DFT results

| Formula | Space group | Case | Theory | Remark | Result | lab value |
|---|---|---|---|---|---|---|
| ordered K₀.₅Rb₀.₅Au | Fm3̄m | - | r2SCAN | - | theoretical max. energy gap near EF 0.249 eV; theoretical E_gap (HOMO-LUMO) 0.249 eV | - |
| rock-salt MgS | Fm-3m | - | HSE06@PBE | - | theoretical max. energy gap near EF 3.825 eV; theoretical E_gap (HOMO-LUMO) 3.825 eV | - |
| demicheleite-(I) (BiSI) | Pnma | Cl substituting for I, 1 in 8 | r2SCAN+D3(BJ) | - | theoretical max. energy gap near EF 2.082 eV; theoretical E_gap (HOMO-LUMO) 2.082 eV | undoped BiSI (Pnma): band gap = 1.63 eV (band-edge photoluminescence peak at room temperature) |
| SnHf₂SiO₈ | Immm | neutral oxygen vacancy (V_O) (next to 2 Hf and 1 Sn), 36 atoms/cell | HSE06@PBE | - | theoretical max. energy gap near EF 3.119 eV; theoretical E_gap (HOMO-LUMO) 3.119 eV | - |
| bct C | I4/mmm | neutral interstitial carbon (Cᵢ), 32 atoms/cell | HSE06 | doubtful | theoretical max. energy gap near EF 1.498 eV | undoped C (diamond, Fd-3m): band gap = 5.5 eV (bulk) |
| ZrSn₂S₄Se₂ | P3m1 | - | LAK | - | theoretical max. energy gap near EF 1.037 eV; theoretical E_gap (HOMO-LUMO) 1.037 eV | - |
| NaCl-type LiH | - | nickel incorporated on the lithium sublattice (Ni_Li), doped with 3.7% nickel | r2SCAN | - | theoretical max. energy gap near EF 0.876 eV; theoretical E_gap (HOMO-LUMO) 0.000 eV | - |
| beta-Si₃N₄ | - | - | PBE0@PBE | - | theoretical max. energy gap near EF 6.432 eV; theoretical E_gap (HOMO-LUMO) 6.432 eV | Si3N4 (amorphous): band gap = 5.0 eV (stoichiometric) |
| ordered Ga₀.₅Al₁.₅O₃ | R3 | neutral aluminum vacancy (V_Al) (site 1 of 3), 40 atoms/cell | r2SCAN | - | theoretical max. energy gap near EF 4.724 eV; theoretical E_gap (HOMO-LUMO) 0.141 eV | Ga0.5Al1.5O3 (alloy, R-3c): band gap = 7.88 eV (film, XPS energy-loss onset) |
| SnGeSi4 | P21 | - | r2SCAN | - | theoretical max. energy gap near EF 0.633 eV; theoretical E_gap (HOMO-LUMO) 0.633 eV | - |
| Zn₃SiGe₂N₆ | C2/m | neutral zinc vacancy (V_Zn) (site 2 of 2), 36 atoms/cell | LDA | - | theoretical max. energy gap near EF 1.453 eV; theoretical E_gap (HOMO-LUMO) 0.000 eV | - |
| PbSb2O6-type CaSb2O6 | P-31m | N substituting for O, 16.7% N | LDA | doubtful | theoretical max. energy gap near EF 1.679 eV | undoped CaSb2O6 (P-31m): band gap = 5.0 eV (powder, optical) |
| dolomite (CaMgC₂O₆) | - | - | HSE06 | - | theoretical max. energy gap near EF 7.154 eV; theoretical E_gap (HOMO-LUMO) 7.154 eV | - |
| ordered In₀.₃₇₅Ga₀.₆₂₅N | P3m1 | - | LDA | - | theoretical max. energy gap near EF 0.233 eV; theoretical E_gap (HOMO-LUMO) 0.233 eV | - |
| 3C-SiC | F4̄3m | phosphorus incorporated on the silicon sublattice (P_Si), 1 of 16 replaced | WC | - | theoretical max. energy gap near EF 1.300 eV; theoretical E_gap (HOMO-LUMO) 0.000 eV | undoped SiC (3C, F-43m): band gap = 2.2 eV (bulk) |
| TiSi₂C₃ | P3m1 | - | PBE | - | theoretical max. energy gap near EF 1.190 eV; theoretical E_gap (HOMO-LUMO) 1.190 eV | - |